According to DFT-r2SCAN, CsTlCd2Cl6 (P21/m) (no spin) has a calculated min. direct gap of 4.57 eV. According to DFT-HSE06, ZnRhF6 (R-3) has a calculated min. direct gap of 2.24 eV. At the r2SCANh level, LaAuOS (P4/nmm, No. 129) shows a calculated min. direct gap of 1.33 eV, a calculated SOC-corrected band gap of 1.20 eV, a crystal density of 8.56 g/cc and a decomposition energy (negative if stable) of 163 meV per atom. At the DFT-HSE06 level, Cs3Rb2Br2Cl3 (I4/mmm, No. 139) shows a calculated min. direct gap of 5.79 eV. According to DFT-HSE06, cadmium phosphorus triselenide (R-3, No. 148) has a calculated min. direct gap of 2.42 eV. At the HSEsol level, RbAu2As (I4_1/amd, No. 141) shows a calculated min. direct gap of 1.26 eV, a crystal density of 6.96 g/cc and a decomposition energy (negative if stable) of 33 meV per atom. According to r2SCAN+D4, Li3MoCl6 (R3m, No. 160) has a calculated min. direct gap of 2.53 eV. According to DFT-HSE06, CsCuP2S6 (C2, No. 5) has a calculated min. direct gap of 2.58 eV. According to DFT-HSE06, BaSnF4 (P4/nmm) has a calculated min. direct gap of 4.62 eV. According to DFT-r2SCAN, europium(II) carbonate (Pmmn, No. 59) has a calculated min. direct gap of 1.30 eV. At the DFT-HSE06 level, RbAuBr3 (C2/m, No. 12) shows a calculated min. direct gap of 1.20 eV. According to HSEsol, zinc-blende gallium antimonide has a calculated min. direct gap of 0.89 eV, a crystal density of 5.66 g/cc and a decomposition energy (negative if stable) of -227 meV per atom. In the lab, it shows a band gap of 0.67 eV (298 K) and a density of 5.61 g/cm³ (cubic). At the DFT-HSE06 level, Na2SiN2 (I-42d, No. 122) shows a calculated min. direct gap of 3.62 eV, a crystal density of 3.00 g/cc and a decomposition energy (negative if stable) of 106 meV per atom. According to DFT-HSE06, K35F37 (P-1, No. 2) has a calculated min. direct gap of 2.80 eV. At the DFT-HSE06 level, NaAsTe2 (R-3m) shows a calculated min. direct gap of 1.53 eV. At the DFT-r2SCAN level, chromium(II) sulfide (P4/nmm, No. 129) shows a calculated min. direct gap of 0.21 eV. At the DFT-HSE06 level, CsBa2SnS4Cl (I4/mcm) shows a calculated min. direct gap of 3.44 eV. At the DFT-HSE06 level, Nb3SeBr7 (P3m1, No. 156) shows a calculated min. direct gap of 1.56 eV. According to DFT-r2SCAN, Ba2SnP4 (I-42d, No. 122) has a calculated min. direct gap of 1.20 eV. At the DFT-HSE06 level, tricalcium tungstate (R-3, No. 148) shows a calculated min. direct gap of 4.90 eV. According to r2SCAN+rVV10, molybdenum triiodide (P-62m, No. 189) has a calculated min. direct gap of 1.78 eV. At the HSEsol level, Na2PdSb2 (Cmcm, No. 63) shows a calculated min. direct gap of 0.79 eV, a crystal density of 5.02 g/cc and a decomposition energy (negative if stable) of 32 meV per atom. According to DFT-HSE06, Li3AlF6 (R3) has a calculated min. direct gap of 10.98 eV. According to DFT-HSE06, strontium azide (Fddd, No. 70) has a calculated min. direct gap of 5.00 eV. At the DFT-HSE06 level, TlMgVO4 (P63) shows a calculated min. direct gap of 5.04 eV. According to DFT-HSE06, TlPd2Se3 (P-3m1, No. 164) has a calculated min. direct gap of 0.43 eV. According to DFT-HSE06, ordered Cd0.5Zn0.5F2 (I4_1/amd, No. 141) has a calculated min. direct gap of 5.37 eV. According to DFT-HSE06, magnesium nitride (R-3c, No. 167) has a calculated min. direct gap of 2.31 eV. Measurements on Mg3N2 (Ia-3) find a band gap of 2.8 eV. At the DFT-HSE06 level, beta-zirconium nitride bromide shows a calculated min. direct gap of 3.06 eV. At the DFT-PBE level, NaFeZr2F11 (C2/m) shows a calculated min. direct gap of 0.42 eV. According to r2SCAN+U, Th2UO6 (P-3m1, No. 164) has a calculated min. direct gap of 1.37 eV. At the DFT-HSE06 level, TlSnF3 (Pc) shows a calculated min. direct gap of 3.90 eV.